Calculated properties

Within rigid-ion Morse (force field), ilmenite-type CoTiO₃ is found to have a cell volume per atom of 11 Å³ per atom. Measurements on it find a volume of 10.27 Å³/atom (diffraction).
orthorhombic SrH₂(001) surface (10.8 Å film) was studied in r²SCAN, where its E_vac − E_CBM equals 1.1 eV.
The neutral Nb self-interstitial in Nb₃S₄ [P6₃/m, hexagonal] (28-atom cell, Nb-rich) was studied in PBE, where its ΔEf equals 2.2 eV.
Zr₃Cd(111) surface [Pm3̄m, cubic] (5.1 Å film) was studied in PBEsol, where its electron work function equals 4.0 eV.
Within PBE, Pt₃Rh [Pm3̄m, cubic] is found to have a cell volume per atom of 15 Å³ per atom.
PdSe₂(111) surface [Pa3̄, cubic] (3.6 Å film) was studied in PBEsol, where its E_vac − E_CBM equals 5.3 eV. Experiment gives PdSe2 (Pbca) an electron affinity of 4.35 eV (nanostructure, 10.5 nm thick nanosheet).
Within rev-vdW-DF2, a sheet of FePS3 [C2/m] (2 layers) is found to have a cleavage energy of 0.3 J/m^2.
A neutral W vacancy defect (next to 4 Ge and 2 Si) in ordered WSi₀.₅Ge₀.₅ [Pmm2, orthorhombic] (32-atom cell, from the pure elements) was studied in PBE, where its ΔEf equals 1.4 eV.
Within PBEsol+D3(BJ), the (110) surface of zinc-blende InP [F-43m] (8.4 Å film) (remark: doubtful: it includes the strain energy of another functional's geometry) is found to have a surface energy per unit area of 0.9 J/m^2. Experimentally, it has a surface energy of 0.86 J/m² (single crystal, (110) face, indentation bend fracture).
Within SevenNet-l3i5 (machine-learned potential), Fe₃Co₃IrIn [Pmmm, orthorhombic] is found to have a cell volume per atom of 13 Å³ per atom.
A neutral Si vacancy defect (site 2 of 2) in HfSnGe₂Si₂N₈ [P1, triclinic] (28-atom cell) was studied in PBEsol, where its calculated energy separation between the highest filled and lowest empty states equals 0.070 eV.
A sheet of Pt2Se3Te was studied in LDA, where its calculated energy band gap equals 0.0 eV.
A neutral Mo-on-Al antisite (next to 8 Al and 4 W) in WMoCuAl5 [P4/mmm] (32-atom cell) was studied in PBE, where its DOS within ~0.4 eV of EF equals 0.302 states/eV per atom.
Fe₃Sn(110) surface [Fm3̄m, cubic] (4.2 Å film) was studied in PBEsol, where its electron work function equals 4.7 eV.
A nanosheet of InGaSSe [P3m1, trigonal] (2 layers) was studied in PBE+D3, where its cleavage energy equals 0.3 J/m^2.
bcc Cr(111) surface (11.4 Å film) was studied in ADP (force field), where its surface energy per unit area equals 2.5 J/m^2. When Cr (Im-3m) is measured, the mean surface energy is 2.3 J/m² (at the melting point).